GdPd2Si3 (space group P6/mmm) was studied in r2SCAN, where its c13 equals 89.12 GPa, its c33 equals 268.0 GPa, its c44 equals 30.99 GPa, its maximum phonon frequency at Γ (simulation cell) equals 387.4 1/cm, its highest spin moment of any atom equals 7.085 μB and its polycrystalline Poisson's ratio ν (Hill average) equals 0.374.
Mg2AgInS4 (space group I-42m) was studied in PBEsol, where its c13 equals 52.97 GPa, its c33 equals 68.94 GPa, its c44 equals 24.39 GPa and its polycrystalline Poisson's ratio ν (Hill average) equals 0.372.
Within PBEsol, RuIr2Co (space group I4/mmm) is found to have a c13 of 217.4 GPa, a c33 of 531.6 GPa, a c44 of 254.3 GPa, a polycrystalline Poisson's ratio ν (Hill average) of 0.236, a longitudinal sound velocity v_l (polycrystalline) of 5.939 km s⁻¹ and a transverse acoustic velocity v_T in polycrystalline form of 3.490 km s⁻¹.
Within PBEsol, CoPd2Al3 (space group P4/mmm) is found to have a c13 of 152.4 GPa, a c33 of 221.8 GPa, a c44 of 103.2 GPa, a highest spin moment of any atom of 0.426 μB, a polycrystalline Poisson's ratio ν (Hill average) of 0.319 and a longitudinal sound velocity v_l (polycrystalline) of 6.060 km s⁻¹.
Within PBEsol, SrCuAs (space group P-6m2) is found to have a c13 of 27.22 GPa, a c33 of 101.8 GPa, a c44 of 33.58 GPa, a polycrystalline Poisson's ratio ν (Hill average) of 0.234, a longitudinal sound velocity v_l (polycrystalline) of 4.603 km s⁻¹ and a transverse acoustic velocity v_T in polycrystalline form of 2.713 km s⁻¹.
BaCaZn (space group I4mm) was studied in PBEsol, where its c13 equals 12.76 GPa, its c33 equals 30.73 GPa, its c44 equals 13.11 GPa, its polycrystalline Poisson's ratio ν (Hill average) equals 0.229, its longitudinal sound velocity v_l (polycrystalline) equals 3.113 km s⁻¹ and its transverse acoustic velocity v_T in polycrystalline form equals 1.847 km s⁻¹.
RbNaSe (space group P4/nmm) was studied in PBEsol, where its c13 equals 16.09 GPa, its c33 equals 33.21 GPa, its c44 equals 10.13 GPa, its polycrystalline Poisson's ratio ν (Hill average) equals 0.274, its longitudinal sound velocity v_l (polycrystalline) equals 3.259 km s⁻¹ and its transverse acoustic velocity v_T in polycrystalline form equals 1.819 km s⁻¹.
WPt2Ni (space group I4/mmm) was studied in PBEsol, where its c13 equals 246.6 GPa, its c33 equals 440.5 GPa, its c44 equals 169.1 GPa, its polycrystalline Poisson's ratio ν (Hill average) equals 0.315, its longitudinal sound velocity v_l (polycrystalline) equals 5.037 km s⁻¹ and its transverse acoustic velocity v_T in polycrystalline form equals 2.616 km s⁻¹.
Within PBEsol, Mn2Fe9Co (space group P-6m2) (remark: not the ground state) is found to have a c13 of 137.9 GPa, a c33 of 598.9 GPa, a c44 of 171.0 GPa, a highest spin moment of any atom of 0.750 μB and a polycrystalline Poisson's ratio ν (Hill average) of 0.237.
CrAg8 (space group I4/mmm) was studied in PBEsol, where its c13 equals 104.1 GPa, its c33 equals 142.7 GPa, its c44 equals 56.26 GPa, its highest spin moment of any atom equals 3.870 μB, its polycrystalline Poisson's ratio ν (Hill average) equals 0.362 and its longitudinal sound velocity v_l (polycrystalline) equals 4.011 km s⁻¹.
Within PBEsol, CsNaPbF6 (space group P312) is found to have a c13 of 12.68 GPa, a c33 of 22.56 GPa, a c44 of 9.39 GPa and a polycrystalline Poisson's ratio ν (Hill average) of 0.325.
LaNi2Ga (space group R-3m) was studied in PBEsol, where its c13 equals 58.84 GPa, its c33 equals 127.8 GPa, its c44 equals 21.39 GPa, its polycrystalline Poisson's ratio ν (Hill average) equals 0.335, its longitudinal sound velocity v_l (polycrystalline) equals 4.260 km s⁻¹ and its transverse acoustic velocity v_T in polycrystalline form equals 2.122 km s⁻¹.
Within r2SCAN, Ti5Cr3N8 (space group P4mm) is found to have a c13 of 127.7 GPa, a c33 of 602.1 GPa, a c44 of 166.8 GPa, a highest spin moment of any atom of 2.498 μB and a polycrystalline Poisson's ratio ν (Hill average) of 0.220.
Fe7Ni2 (space group P-3m1) was studied in PBEsol, where its c13 equals 109.0 GPa, its c33 equals 383.5 GPa, its c44 equals 67.90 GPa, its highest spin moment of any atom equals 2.673 μB, its polycrystalline Poisson's ratio ν (Hill average) equals 0.323 and its longitudinal sound velocity v_l (polycrystalline) equals 6.038 km s⁻¹.
Within PBEsol, FeCo4Pt (space group P6/mmm) is found to have a c13 of 131.5 GPa, a c33 of 413.3 GPa, a c44 of 52.13 GPa, a highest spin moment of any atom of 2.675 μB, a polycrystalline Poisson's ratio ν (Hill average) of 0.329 and a longitudinal sound velocity v_l (polycrystalline) of 5.499 km s⁻¹.
TiNi3Al4 (space group I4/mmm) was studied in PBEsol, where its c13 equals 122.2 GPa, its c33 equals 198.3 GPa, its c44 equals 109.0 GPa, its highest spin moment of any atom equals 0.455 μB, its polycrystalline Poisson's ratio ν (Hill average) equals 0.274 and its longitudinal sound velocity v_l (polycrystalline) equals 6.866 km s⁻¹.
Within PBEsol, Ir3Rh5Co8 (space group P3m1) is found to have a c13 of 146.7 GPa, a c33 of 488.0 GPa, a c44 of 114.7 GPa, a highest spin moment of any atom of 1.813 μB and a polycrystalline Poisson's ratio ν (Hill average) of 0.277.
Within PBEsol, Mg2Cd3S4Te (space group I-4m2) is found to have a c13 of 47.94 GPa, a c33 of 59.39 GPa, a c44 of 22.67 GPa and a polycrystalline Poisson's ratio ν (Hill average) of 0.364.
Within PBEsol, BaIrIn2 (space group R3m) is found to have a c13 of 34.22 GPa, a c33 of 61.67 GPa, a c44 of 21.51 GPa, a polycrystalline Poisson's ratio ν (Hill average) of 0.326, a longitudinal sound velocity v_l (polycrystalline) of 3.216 km s⁻¹ and a transverse acoustic velocity v_T in polycrystalline form of 1.633 km s⁻¹.
MgLu2Ni9 (space group R3m) was studied in PBEsol, where its c13 equals 99.72 GPa, its c33 equals 283.8 GPa, its c44 equals 67.79 GPa, its maximum phonon frequency at Γ (simulation cell) equals 346.3 1/cm, its highest spin moment of any atom equals 0.234 μB and its polycrystalline Poisson's ratio ν (Hill average) equals 0.305.
SrMgSe2 (space group R-3m) was studied in PBEsol+D3, where its c13 equals 36.28 GPa, its c33 equals 99.30 GPa, its c44 equals 39.75 GPa, its polycrystalline Poisson's ratio ν (Hill average) equals 0.250, its longitudinal sound velocity v_l (polycrystalline) equals 4.723 km s⁻¹ and its transverse acoustic velocity v_T in polycrystalline form equals 2.728 km s⁻¹.
In the lab, KCo2Se2 (I4/mmm) shows an ordered moment of 0.6 μB (for Co, give or take 0.1, at 3.5 K, by neutron diffraction, on a powder). KCo2Se2 (space group I4/mmm) was studied in PBEsol, where its c13 equals 31.77 GPa, its c33 equals 56.37 GPa, its c44 equals 24.80 GPa, its highest spin moment of any atom equals 0.776 μB, its polycrystalline Poisson's ratio ν (Hill average) equals 0.256 and its longitudinal sound velocity v_l (polycrystalline) equals 3.977 km s⁻¹.
Pd5Ni (space group P4/mmm) was studied in PBEsol, where its c13 equals 180.7 GPa, its c33 equals 245.4 GPa, its c44 equals 100.8 GPa, its highest spin moment of any atom equals 0.915 μB, its polycrystalline Poisson's ratio ν (Hill average) equals 0.352 and its longitudinal sound velocity v_l (polycrystalline) equals 4.998 km s⁻¹.
Within LDA, Ca2PbI6 (space group P-31m) is found to have a c13 of 12.87 GPa, a c33 of 27.25 GPa, a c44 of 9.32 GPa and a polycrystalline Poisson's ratio ν (Hill average) of 0.292.
Within PBEsol, NaAgC2 (space group P4/mmm) is found to have a c13 of 4.03 GPa, a c33 of 406.8 GPa, a c44 of 3.26 GPa and a polycrystalline Poisson's ratio ν (Hill average) of 0.291.
Co3PtNi3 (space group P63/m) was studied in PBEsol, where its c13 equals 146.6 GPa, its c33 equals 424.8 GPa, its c44 equals 75.96 GPa, its highest spin moment of any atom equals 1.773 μB, its polycrystalline Poisson's ratio ν (Hill average) equals 0.321 and its longitudinal sound velocity v_l (polycrystalline) equals 5.629 km s⁻¹.
Mn2GaGe (space group I4mm) was studied in PBEsol, where its c13 equals 110.3 GPa, its c33 equals 312.2 GPa, its c44 equals 103.9 GPa, its highest spin moment of any atom equals 0.000 μB, its polycrystalline Poisson's ratio ν (Hill average) equals 0.240 and its longitudinal sound velocity v_l (polycrystalline) equals 6.208 km s⁻¹.
Within PBEsol, SrSnTeO6 (space group P312) is found to have a c13 of 51.20 GPa, a c33 of 99.87 GPa, a c44 of 39.51 GPa, a polycrystalline Poisson's ratio ν (Hill average) of 0.294, a longitudinal sound velocity v_l (polycrystalline) of 5.338 km s⁻¹ and a transverse acoustic velocity v_T in polycrystalline form of 2.885 km s⁻¹.
Ti2Ta (space group P6/mmm) was studied in PBEsol, where its c13 equals 89.52 GPa, its c33 equals 297.4 GPa, its c44 equals 33.15 GPa, its polycrystalline Poisson's ratio ν (Hill average) equals 0.373, its longitudinal sound velocity v_l (polycrystalline) equals 4.745 km s⁻¹ and its transverse acoustic velocity v_T in polycrystalline form equals 2.134 km s⁻¹.
Within PBEsol, CoPt2Ni3 (space group P3m1) is found to have a c13 of 143.0 GPa, a c33 of 414.6 GPa, a c44 of 91.68 GPa, a highest spin moment of any atom of 1.853 μB, a polycrystalline Poisson's ratio ν (Hill average) of 0.303 and a longitudinal sound velocity v_l (polycrystalline) of 5.273 km s⁻¹.
Within PBEsol, LaAgOSe (space group P4/nmm) is found to have a c13 of 54.59 GPa, a c33 of 87.32 GPa, a c44 of 36.49 GPa, a polycrystalline Poisson's ratio ν (Hill average) of 0.287, a longitudinal sound velocity v_l (polycrystalline) of 4.169 km s⁻¹ and a transverse acoustic velocity v_T in polycrystalline form of 2.277 km s⁻¹.
Within LDA, BaMgAsH (space group P4/nmm) is found to have a c13 of 31.47 GPa, a c33 of 39.94 GPa, a c44 of 33.97 GPa, a polycrystalline Poisson's ratio ν (Hill average) of 0.232, a longitudinal sound velocity v_l (polycrystalline) of 4.114 km s⁻¹ and a transverse acoustic velocity v_T in polycrystalline form of 2.429 km s⁻¹.